Hf₃Ir₂CuInSb₂ (Imm2) by DFT (r2SCAN) → V/N 20.6 A^3/atom
Sr₂Pt₂Al (P2₁/c) by DFT (r2SCAN) → V/N 23.9 A^3/atom
Nb₃Pd₇Te₂ (P4̄m2) by DFT (r2SCAN) → V/N 19.3 A^3/atom
CoOs2Au2Al4 (Cmcm) by DFT (r2SCAN) → V/N 13.9 A^3/atom
Ni2SiO4 (Pnma) by DFT (r2SCAN) → V/N 10.1 A^3/atom [experimental value: volume = 10.10 Å³/atom (298 K, diffraction)]
Nb₂N (diniobium nitride) (P3̄m1) by DFT (r2SCAN) → V/N 13.7 A^3/atom
CuAl₃TeS₄ (C2) by DFT (r2SCAN) → V/N 21.8 A^3/atom
ordered Hf₁.₅Zr₂.₅N (Ibam) by DFT (r2SCAN) → V/N 18.8 A^3/atom
Ti₃Re₂C₄ (R3̄m) by DFT (r2SCAN) → V/N 10.7 A^3/atom
NaLiLa₇Co₄Zn₄B₄ (I4mm) by r²SCAN+rVV10 → V/N 20.8 A^3/atom
Cs₃RbLi₃Te₃ (P4/nmm) by DFT-PBEsol → V/N 39.0 A^3/atom
Li3In2AlTe6 (I-42d) by r²SCAN+rVV10 → V/N 31.6 A^3/atom